Compound  Space group  Functional  Volume [Å³ per atom]  lab value
Rb4CdBr6  R-3c, rhombohedral  r²SCAN+rVV10  35.5  volume = 36.26 Å³/atom (diffraction)
Ca2Ti2O5Se2  C2/m, monoclinic  r²SCAN  16.1  -
YMgNiCu  F-43m  r²SCAN  17.4  -
Ac2Mn2S5  C2/m, monoclinic  r²SCAN  23.4  -
MgPd2Sn2  Pmmn, orthorhombic  r²SCAN  19.7  -
Na2CO3·10H2O  Cc, monoclinic  r²SCAN+rVV10  8.4  volume = 8.81 Å³/atom (diffraction)
α-iron(II) molybdate  -  r²SCAN+U  12.9  -
TiRhCu  C2/c  r²SCAN  13.8  -
Ca2Zn7F18  P-1  r²SCAN  12.0  -
NaNO  P21/c, monoclinic  r²SCAN  11.6  -
Au13Ga2  P-1  r²SCAN  17.9  -
Fe2CrGe  I4/mmm  r²SCAN  12.8  -
In  R-3m  r²SCAN  27.2  In (I4/mmm): volume = 26.14 Å³/atom (diffraction)
Sc3IrIn2  Cmmm  r²SCAN  20.4  -
hexagonal rubidium hexafluorogermanate  P63mc, hexagonal  r²SCAN  16.3  volume = 16.35 Å³/atom (diffraction)
Ni3Rh3S8  R-3m, rhombohedral  r²SCAN  16.0  -